Calculated properties

We ran hybrid DFT (HSE06) on Ca₂YCuS₄ (space group Amm2) and found that its computed band gap is 2.1 eV.
We ran hybrid DFT (HSE06) on ordered Cd₀.₂₅Zn₀.₇₅Te (space group I-42m) and found that its computed band gap is 1.9 eV.
When Cs4MoO4(O2) (space group C2) is calculated with DD-r²SCANH with spin-orbit coupling, the computed band gap is 4.3 eV.
When chalcopyrite BeGeAs₂ is calculated with r²SCANh, the computed band gap is 1.4 eV.
We ran DFT (PBEsol) on Sc₃Co (space group Cmcm) and found that its computed band gap is 0.0 eV.
When Tl3VO6 (space group Cm) is calculated with hybrid DFT (HSE06), the computed band gap is 1.4 eV.
We ran r²SCAN+rVV10 on Cs₂YI₂Cl₄ (space group I4/mmm) and found that its computed band gap is 0.0 eV.
When Cu₂MgS₂ (space group I-42d) is calculated with hybrid DFT (HSE06), the computed band gap is 2.8 eV.
When Cs₂NaSnBr₆ (space group P4/m) (ISPIN = 1) is calculated with r²SCAN+rVV10, the computed band gap is 0.2 eV.
When K₂YGaTe₄ (space group I-4) is calculated with DFT (r2SCAN), the computed band gap is 1.6 eV.
Experiment gives MoO3 (orthorhombic alpha-MoO3, Pnma) a band gap of 3.2 eV. We ran hybrid DFT (HSE06) on MoO3 (space group Pm) and found that its computed band gap is 1.4 eV.
We ran DFT (r2SCAN) on FeGa₂ (space group I-42d) and found that its computed band gap is 0.2 eV.
When Na₅VO₄(SO₄) (space group P2₁) is calculated with DD-r²SCANH, the computed band gap is 8.4 eV.
We ran DD-RSH-CAM with spin-orbit coupling on CaAl2Se4 (space group Cccm) and found that its computed band gap is 4.4 eV.
We ran DFT (r2SCAN) on Co4NiRh (space group P21/m) and found that its computed band gap is 0.0 eV.
We ran hybrid DFT (HSE06) on NaAg(CN)₂ (space group C2/c) and found that its computed band gap is 4.1 eV.
When LiMgZnVO4 (space group P41) is calculated with r²SCAN+U, the computed band gap is 1.4 eV.
When Cs₂NaCmCl₆ (space group Fm-3m) is calculated with DFT (r2SCAN), the computed band gap is 4.1 eV.
We ran DFT (r2SCAN) on LaPdAu (space group Pnma) and found that its computed band gap is 0.0 eV.
When BaHf(BO3)2 (space group R-3m) (start: r²SCAN) is calculated with GW (G₀W₀@r²SCAN), the computed band gap is 6.9 eV.
When NaAuTe (space group Cmcm) is calculated with rev-vdW-DF2, the computed band gap is 1.5 eV.
When RbAl(SO4)2 (space group P-3m1) is calculated with hybrid DFT (HSE06), the computed band gap is 7.7 eV.
We ran DFT (r2SCAN) on BaInO₂Cl (space group P4mm) and found that its computed band gap is 1.4 eV.
We ran hybrid DFT (HSE06) on Rb₂SmScTe₄ (space group R-3m) (remark: 4f levels left out) and found that its computed band gap is 1.6 eV.